α-MoO₃, two-dimensional structure, thickness 1 layer by optB88-vdW -> computed band gap 1.70 eV; vs measured: bulk MoO3 (orthorhombic alpha-MoO3, Pnma): band gap 3.2 eV
YAl₂N₃ in Cmc2₁ by HSE06 -> computed band gap 3.51 eV
GaAl4Sb5 in Imm2, (100) surface, 4.4 Å film by PBE -> computed band gap 1.38 eV; vs measured: Al0.8Ga0.2Sb (alloy, F-43m): band gap 1.49 eV (300 K, cast ingot, p-type 8.6e17 to 2.8e18 cm-3, optical)
Mg₄ZnO₅ in C2/m, (100) surface, 4.3 Å thick film by r2SCAN+rVV10 -> computed band gap 0.88 eV
Si3C in P3m1, (11-20) surface, 5.1 Å film by r2SCAN+D4 -> computed band gap 0.00 eV
BiSbSTe2, sheet by HSE06 -> computed band gap 1.34 eV
TiS₂ in P6₃/mmc, two-dimensional structure, 4-layer stack by HSE06 -> computed band gap 0.92 eV; vs measured: TiS2 (P-3m1): band gap 1.0 eV (film, 1 layer, ARPES)
orthorhombic Mo₂C, (001) surface, 10.4 Å thick film by LDA -> computed band gap 0.00 eV; vs measured: bulk Mo2C (Pbcn): band gap 0 eV (a metal, no gap)
LaAlO₃ in Imma by r2SCAN+D3(BJ) -> computed band gap 4.24 eV; vs measured: LaAlO3 (perovskite, R-3c): band gap 5.6 eV
cubic ScN, (001) surface, 6.8 Å thick film by PBE -> computed band gap 0.18 eV; vs measured: bulk ScN (Fm-3m): band gap 0.9 eV
PtAl₂ in I4/mcm, (100) surface, 12.2 Å thick film by r2SCAN -> computed band gap 0.00 eV; vs measured: bulk PtAl2 (Fm-3m): band gap 0 eV (a metal, no gap)
Al₃PAs₂ in P3m1, (11-20) surface, 7.9 Å thick film by HSE03 -> computed band gap 1.66 eV